First-principles data

Task: estimate the PBEsol result for Cd₂SiMoO₇ (space group No. 8) (remark: without LO-TO splitting).
Answer: highest zone-center phonon 943 cm⁻¹

Task: estimate the rev-vdW-DF2 result for GeS (space group R3m) (-3% biaxial strain in the (0001) plane, other dimensions held) (remark: without LO-TO splitting).
Answer: highest zone-center phonon 197 cm⁻¹

Task: estimate the SevenNet-0 (machine-learned potential) result for Mn₆SiSnC₂ (space group No. 123) (remark: without LO-TO splitting).
Answer: highest zone-center phonon 624 cm⁻¹

Q: What does EAM (force field) give for TiPtAl2 (space group Fm-3m) (remark: without LO-TO splitting)?
A: The highest zone-center phonon is 245 cm⁻¹.

Q: What does PBE give for Pb₂TiZrO₆ (lead titanium zirconium oxide) (space group No. 225) (remark: without LO-TO splitting)?
A: The highest zone-center phonon is 789 cm⁻¹.

Task: estimate the PBE result for ordered Hf₀.₅Zr₀.₅O₂ (space group No. 119) (remark: without LO-TO splitting).
Answer: highest zone-center phonon 618 cm⁻¹

Q: What does MACE-MPA-0 (machine-learned potential) give for RuNi3Si8 (space group Cmmm) (remark: without LO-TO splitting)?
A: The highest zone-center phonon is 355 cm⁻¹.

Q: What does MACE-MPA-0 (machine-learned potential) give for Sc2PbTiO6 (space group Pmn21) (remark: without LO-TO splitting)?
A: The highest zone-center phonon is 621 cm⁻¹.

Q: What does PBEsol give for ZrGeO₄ (zirconium germanate) (space group No. 119) (2 GPa) (remark: without LO-TO splitting)?
A: The highest zone-center phonon is 730 cm⁻¹.
In the lab, ZrGeO4 (I41/a) at ambient pressure shows a highest zone-centre phonon of 802 cm⁻¹ (powder, Raman spectroscopy).

Q: What does PBEsol give for Cd2Zn2Se2TeS (space group P3m1) (remark: without LO-TO splitting)?
A: The highest zone-center phonon is 304 cm⁻¹.

Q: What does PET-OMat-S (machine-learned potential) give for Al3Cu (space group I4/mmm) (remark: without LO-TO splitting)?
A: The highest zone-center phonon is 329 cm⁻¹.

Task: estimate the r2SCAN result for a 2D sheet of ordered WTe₀.₅Se₁.₅ (remark: without LO-TO splitting).
Answer: highest zone-center phonon 294 cm⁻¹

Q: What does SevenNet-l3i5 (machine-learned potential) give for LaLuO₃ (lanthanum lutetium oxide) (space group No. 156) (remark: without LO-TO splitting)?
A: The highest zone-center phonon is 509 cm⁻¹.

Q: What does PBEsol give for PtPdSi (platinum palladium silicide) (space group No. 119) (remark: without LO-TO splitting)?
A: The highest zone-center phonon is 332 cm⁻¹.

Task: estimate the PBEsol result for CdGeAs₂ (cadmium germanium arsenide) (space group No. 122) (at the lattice parameters of CdSiAs₂) (remark: without LO-TO splitting).
Answer: highest zone-center phonon 280 cm⁻¹
Experimentally, unstrained CdGeAs2 (I-42d) has a highest zone-centre phonon of 273.7 cm⁻¹ (room-temperature micro-Raman).

Q: What does r2SCAN give for the Cu-Sn compound CuSn (space group No. 194) (at the lattice parameters of AuSn) (remark: without LO-TO splitting)?
A: The highest zone-center phonon is 116 cm⁻¹.